H5NBr2 [Imm2] was studied in HSE06+D3 (remark: without LO-TO splitting), where its highest optical phonon frequency at Γ equals 3328 cm^-1.
monoclinic Ta2CrMn2Fe [No. 12] was studied in r²SCAN (remark: doubtful), where its net magnetization equals 0.79 μB/atom.
Within GFN1-xTB (tight binding), tetragonal Pb4SeTe3 [No. 123] (+3% biaxial strain in the (110) plane) is found to have a volume of 31.0 Å³/atom.
Within PET-OMat-S+D3(BJ) (machine-learned potential), tetragonal NaH2N [No. 113] (-1.5% biaxial strain in the (001) plane) (remark: without LO-TO splitting) is found to have a highest optical phonon frequency at Γ of 3299 cm^-1. As measured, unstrained NaH2N (Fddd) has a highest zone-centre phonon of 3258 cm⁻¹ (powder, 295 K, Raman spectroscopy).
hexagonal MgCo6P4 [No. 187] was studied in PBEsol, where its ρph(300 K) in the ab plane equals 54.39 uOhm cm, its phonon contribution to the c-axis resistivity at 300 K equals 45.15 uOhm cm, its λ equals 0.322 and its electronic mean free path at T = 300 K equals 3.726 nm.
Within HISS, tetragonal W5Mo4 [No. 139] (-1% biaxial strain in the (100) plane) is found to have a calculated energy band gap of 0.00 eV.
Within MS0, tetragonal Al4GeSb2Te [No. 121] is found to have an E_form of -0.27 eV/atom.
orthorhombic Ti4CN [No. 65] was studied in HSE06, where its calculated energy band gap equals 0.00 eV.
Within BLYP, rhombohedral AuSbF6 [No. 148] is found to have an effective mass of electrons of 0.65 m_e.
Within r²SCAN, SrAlGa4 [P6/mmm] (on the lattice of SrMgGa4) is found to have a DOS near EF (about ±0.2 eV) of 0.320 states/eV per atom, a directionally averaged bare plasma frequency of 6.576 eV, an ωp (basal plane) of 7.510 eV, an unscreened plasma frequency along c of 4.112 eV, a mean ρ0 × λ over crystal directions of 12.75 10⁻¹⁶ Ω m² and a basal-plane ρλ of 10.17 10⁻¹⁶ Ω m².
Within r²SCAN, triclinic Cu2GaAlSe2S2 [No. 1] is found to have a hole conductivity effective mass (directional harmonic mean) of 0.472 m_e, a maximum zone-centre vibrational frequency of the computational cell of 427.3 cm^-1 and a formation energy referenced to the I-4 phases of Cu2GaAlSe4 and Cu2GaAlS4 of 5.022 meV per atom.
Within r²SCAN, cubic Sr2HfAlO6 [No. 225] is found to have a DOS near EF (about ±0.2 eV) of 0.453 states/eV per atom, an arithmetic mean of the Voigt and Reuss shear moduli of 97.87 GPa, a VRH-averaged elastic modulus E of 246.8 GPa, a stiffness matrix element C11 of 311.3 GPa, a stiffness matrix element C12 of 102.6 GPa and a stiffness matrix element C44 of 93.77 GPa.
Within r²SCAN, monoclinic InGaS2Se [No. 8] (+2.25% biaxial strain in the (001) plane) (remark: without LO-TO splitting) is found to have a highest optical phonon frequency at Γ of 322 cm^-1.
Mg2OS [Pmmn] (-0.8% biaxial strain in the (001) plane) was studied in DD-PBE0, where its calculated energy band gap equals 4.87 eV.
SnZrPb2O7 [C2] was studied in r²SCAN, where its lowest optical phonon frequency at Γ (imaginary shown as negative) equals -66.34 cm^-1.
Sr2Ca2As2S [I4/mmm] was studied in PET-OMat-S (machine-learned potential), where its volume equals 30.6 Å³/atom.
monoclinic Cs3RbAu2P2 [No. 6] was studied in SevenNet-l3i5 (machine-learned potential), where its arithmetic mean of the Voigt and Reuss shear moduli equals 4.09 GPa, its VRH-averaged elastic modulus E equals 11.10 GPa, its Poisson's ratio (Voigt–Reuss–Hill average) equals 0.358, its polycrystalline longitudinal elastic wave velocity vl equals 1.851 km s⁻¹, its S-wave velocity of the polycrystalline material equals 0.869 km s⁻¹ and its θD from the mean sound velocity equals 88.16 K.
Within WC, rhombohedral Al6Si5 [No. 167] (-2.4% biaxial strain in the (0001) plane, other dimensions held) is found to have a strain energy per atom of 13.24 meV per atom and an average in-plane stress (tensile positive) of -4.822 GPa.
Within HSE12s, tetragonal ReSn4 [No. 139] is found to have a volume of 24.6 Å³/atom.
monoclinic Al2Ga2S5Se [No. 5] was studied in PBEsol, where its low-frequency dielectric constant equals 21.8.
Within MACE-MPA-0 (machine-learned potential), orthorhombic Ba2MgCd3Sb4 [No. 21] is found to have a maximum zone-centre vibrational frequency of the computational cell of 202.0 cm^-1 and a formation energy referenced to the I4/mmm phases of BaMg2Sb2 and BaCd2Sb2 of -3.851 meV per atom.
Within PBEsol, rhombohedral Ti4ZrMo3C4 [No. 160] is found to have a DOS near EF (about ±0.4 eV) of 0.847 states/eV per atom.
Within PBEsol, orthorhombic Hg4SeS3 [No. 38] is found to have a calculated energy band gap of 0.00 eV.
Within LDA, hexagonal PF5 [No. 194] (at 1.5 GPa) is found to have a volume of 11.0 Å³/atom.
Within HSE12, L10 MnRh is found to have a DOS near EF (about ±0.2 eV) of 0.293 states/eV per atom, a spin polarization around the Fermi energy of -27.69 % and a largest on-site spin moment of 4.361 μB. When it is measured, the ordered moment is 2.3 μB (tetragonal CuAu (L1_0) type, for Mn, 77 K, neutron diffraction).
CaSn2Se3 [Immm] was studied in SG4, where its effective mass of electrons equals 0.16 m_e.
monoclinic AlWN3 [No. 11] was studied in PET-MAD-S 1.6 (machine-learned potential), where its volume equals 13.1 Å³/atom.
Within LDA, Sn2PbSi [P-6m2] is found to have a compression modulus of 50 GPa.
trigonal RbNaPtC2 [No. 156] was studied in r²SCAN (remark: doubtful), where its low-frequency dielectric constant equals 15.5.
Within r²SCAN, Au2AgZn [P4/mmm] (at 12 GPa) (remark: without LO-TO splitting) is found to have a highest optical phonon frequency at Γ of 203 cm^-1.
HfAuSn [F-43m] was studied in HISS+SOC, where its calculated energy band gap equals 0.00 eV.
Within MACE-MPA-0 (machine-learned potential), ε-FeSi [P213] is found to have a volume of 10.7 Å³/atom.